monoclinic TaNbVO6 in Cm, two-up, one-down spin sequence; r2SCAN; theoretical band-gap energy: 0.68 eV
tetragonal PbVO3 in P4/mmm; HSE06; theoretical band-gap energy: 0.00 eV
tetragonal AuIn3P2Te2 in P-4m2; WC; theoretical band-gap energy: 0.00 eV
Ba2FeH6 in Fm-3m; HSE06; theoretical band-gap energy: 3.45 eV
trigonal GaAlB2P4 in P3m1; HSE12; theoretical band-gap energy: 1.27 eV
orthorhombic CrRu3 in Pmm2; MS-PBEl; theoretical band-gap energy: 0.00 eV
orthorhombic Cu2ZnSiSe4, external pressure of 2 GPa; MS-PBEl; theoretical band-gap energy: 0.89 eV; vs experiment: Cu2ZnSiSe4 (Pmn21): band gap 2.35 eV (roughly, a direct gap, at room temperature, by electrolyte electroreflectance, on a single crystal)
monoclinic C12H12O4 in C2/m, external pressure of 4.5 GPa; r²SCAN+D4; theoretical band-gap energy: 4.49 eV
triclinic HfPtS4 in P1, external pressure of 3 GPa; LDA; theoretical band-gap energy: 0.56 eV
monoclinic Mg2SnZnSe4 in C2/m; HSE06; theoretical band-gap energy: 0.47 eV
C13H11Br2N2Sb in Cm, at 8 GPa; PBEsol; theoretical band-gap energy: 1.54 eV
triclinic C26H18Se2 in P-1, external pressure of 1 GPa; HSE06+D3(BJ); theoretical band-gap energy: 2.58 eV
monoclinic CCl3F3Ge in C2/m; HSE06+D3(BJ); theoretical band-gap energy: 6.26 eV
ZnGa2Se4 in Fd-3m, -4.5% uniaxial strain along [110]; LDA (remark: doubtful: the gap is so narrow that the bands may be crossed or inverted); theoretical band-gap energy: 0.11 eV; vs experiment: unstrained ZnGa2Se4 (defective stannite, I-42m): band gap 2.32 eV (single crystal, 298 K, optical absorption)
tetragonal CuScS2 in P-4m2, lattice fixed to that of CuInS2; r²SCANh; theoretical band-gap energy: 2.16 eV; vs experiment: unstrained CuScS2 (P3m1): band gap 2.05 eV (powder, diffuse reflection spectroscopy)
tetragonal Cs2KYBr6 in I4/mmm; PBE0; theoretical band-gap energy: 6.15 eV
Ag6SeO6 in R-3; HSE06; theoretical band-gap energy: 0.92 eV
orthorhombic Ta2C3 in Cmcm, lattice fixed to that of Ta2B3; r2SCAN; theoretical band-gap energy: 0.00 eV
AgTlMnTe2 in F222, at 0.5 GPa; r2SCAN; theoretical band-gap energy: 1.00 eV
tetragonal WFe2Ni5 in I4/mmm; optB88-vdW; theoretical band-gap energy: 0.00 eV
tetragonal Zr2TiCu3 in P4/mmm; HSE06; theoretical band-gap energy: 0.00 eV
triclinic HfZrSn2Se8 in P-1; HSE06+D3(BJ) (remark: doubtful); theoretical band-gap energy: 0.23 eV
orthorhombic Ga2AlAs3 in Cmc2_1, -1.5% strain along the [100] axis, no transverse cell relaxation; HSE06; theoretical band-gap energy: 1.84 eV
monoclinic Au4Al4TeSe7 in Pm; r2SCAN; theoretical band-gap energy: 1.99 eV